Calculated properties

Cd2 O6 P1 Y1 (R$\bar{3}$) by PBEsol => volume per atom 11 Å3/atom
Ca1 Rh2 Sr1 Zn1 (Imm2) by r2SCAN => lowest zone-center optical phonon frequency (negative if imaginary) 77.61 cm⁻¹
CaRu3B2 (P6/mmm) by PBEsol => lowest zone-center optical phonon frequency (negative if imaginary) -111.2 cm⁻¹
Cu2GeTe3 (Imm2), -2.25% uniaxial strain along [001] by r2SCAN => longest Ge–X distance (X = first-shell neighbor) 2.706 Å, average Poisson strain 0.859 %
Ag1 Cs1 F5 K1 (Pmmm) by HSE12s (remark: doubtful: it relaxed to a cell whose proportions differ from the given one's by over 8%) => maximum phonon frequency at Γ (simulation cell) 589.6 cm⁻¹, formation energy referenced to the P4/mmm phases of Cs$_2$AgF$_5$ and K$_2$AgF$_5$ -0.086 meV atom⁻¹
Cs2 Hg1 Se4 Si1 (I$\bar{4}$2m) by HISS (remark: without LO-TO splitting) => highest Γ-point phonon frequency 426 cm⁻¹
rubidium carbodiimide (C2/m) by r²SCAN50 => calculated VBM–CBM gap 6.9 eV
As3 Cd2 K1 Mg2 (R$\bar{3}$m) by LDA => calculated min. direct gap 0.147 eV
Au2 Ba1 Ga2 (I4/mmm) by vdW-DF-cx => electronic DOS in a window of about ±0.2 eV centered on the Fermi energy 0.572 states/eV per atom
Mg1 Ru1 Sc2 (P4/mmm) by vdW-DF3-opt2 => electronic DOS in a window of about ±0.2 eV centered on the Fermi energy 0.566 states/eV per atom, Fermi-surface average of v$_F$ 3.373 10⁵ m/s
tin sesquisulfide (P$\bar{3}$m1) by rVV10 => formation enthalpy -0.5 eV per atom [experiment: Sn2S3 (Pnma): formation enthalpy = -254 kJ/mol, or -0.527 eV per atom (at 298 K, by Knudsen effusion)]
HfMo3Se2Te6 (P3m1) by BEEF-vdW => electronic DOS in a window of about ±0.4 eV centered on the Fermi energy 0.292 states/eV per atom